{"formula": "LaLuO3", "sg": "P3m1", "xc": "DFT-PBE", "remark": "doubtful", "mean electron mass [electron masses]": 1.27}
{"formula": "TaMoC2", "sg": "P4/mmm", "xc": "PET-OMat-S (machine-learned potential)", "volume [Å³ per atom]": 10.8}
{"formula": "ZnS", "sg": "P63mc", "case": "-0.75% uniaxial strain along [0001]", "xc": "DFT-PBEsol", "lattice constant a [Å]": 3.795, "lattice constant c [Å]": 49.14, "density [g/cm³]": 4.223, "mean distance to the nearest neighbour [Å]": 2.314, "shortest distance from Zn to its first shell of neighbours [Å]": 2.313, "longest distance from Zn to its first shell of neighbours [Å]": 2.320, "measured": "unstrained ZnS (16-layer polytype, P63mc): a = 3.82, c = 50.08 Å (diffraction); unstrained ZnS (α, P63mc): density 3.98 g/cm³ (300 K)"}
{"formula": "Cd2SeTe", "sg": "P-3m1", "xc": "DFT-r2SCAN", "volume [Å³ per atom]": 25.5}